MgLaAg2Zn2 [P-3m1] by r2SCAN → cell volume per atom 20.9 Å³ per atom
orthorhombic VPd₃Au₂ [Cmmm] by HSE06 (remark: not the ground state; doubtful) → cell volume per atom 16.0 Å³ per atom
Zn2Si2PSb3 [C2] by PBEsol → cell volume per atom 24.7 Å³ per atom
orthorhombic LaAuGa [Imm2] by r2SCAN+SOC → cell volume per atom 23.1 Å³ per atom
tetragonal HfGeP [P4/nmm] by r2SCAN → cell volume per atom 17.5 Å³ per atom
trigonal HfTiSe₂Te₂ [P3m1] by optB88-vdW → cell volume per atom 27.2 Å³ per atom
Ni2CuGa [P4/mmm] by HSEsol → cell volume per atom 11.1 Å³ per atom
cubic FeV [Pm-3m], -3% biaxial strain in the (001) plane by rSCAN (remark: doubtful) → cell volume per atom 12.1 Å³ per atom [expt.: unstrained FeV (Pm-3m): volume 12.32 Å³/atom (diffraction)]
monoclinic Y₂Hf₂O₇ [C2/m] by MACE-MPA-0 (machine-learned potential) → cell volume per atom 16.6 Å³ per atom
rhombohedral Cd₂Sc₃InO₈ [R-3m] by PBEsol → cell volume per atom 13.1 Å³ per atom
monoclinic PbCdSn₂Te₄ [P2/m] by LAK → cell volume per atom 34.5 Å³ per atom
InBiO4 [C2/c] by PET-OMat-S (machine-learned potential) → cell volume per atom 13.2 Å³ per atom
orthorhombic AlInN₂ [Pmc2₁] by vdW-DF3-opt1 → cell volume per atom 12.9 Å³ per atom
rhombohedral CsRbK₂ZnP₂ [R3m] by LDA → cell volume per atom 34.8 Å³ per atom
cubic LiTaRuSn [F-43m] by rMS-RPBEl → cell volume per atom 15.6 Å³ per atom
orthorhombic ZrNb₅ [Cmmm], at 7.5 GPa by r2SCAN → cell volume per atom 17.9 Å³ per atom
Hf2Sn3S10 [P-3m1] by MACE-MPA-0+D3(BJ) (machine-learned potential) → cell volume per atom 21.9 Å³ per atom
monoclinic Sr₂LaNbO₆ [C2/m] by PBEsol → cell volume per atom 14.9 Å³ per atom
orthorhombic YAlO₃ [Pnma], +2.4% uniaxial strain along [100] by r2SCAN+D3(BJ) → cell volume per atom 10.2 Å³ per atom [expt.: unstrained YAlO3 (P63/mmc): volume 12.34 Å³/atom (diffraction)]
tetragonal MgCu₄P₂ [P4₂/mnm], -1.6% biaxial strain in the (001) plane by HSE03 → cell volume per atom 13.7 Å³ per atom
trigonal Na₂SnF₆ [P-31m] by rMS-RPBEl → cell volume per atom 15.0 Å³ per atom
cubic NbO [Pm-3m] by rMS-RPBEl → cell volume per atom 12.6 Å³ per atom [expt.: volume 12.44 Å³/atom (diffraction)]
full-Heusler ScCo₂Sn, at 10 GPa by OFR2 → cell volume per atom 13.6 Å³ per atom [expt.: ScCo2Sn (Fm-3m) at ambient pressure: volume 14.81 Å³/atom (diffraction)]
hexagonal Hf₄ZnAlO₂ [P-6m2] by r2SCAN → cell volume per atom 15.4 Å³ per atom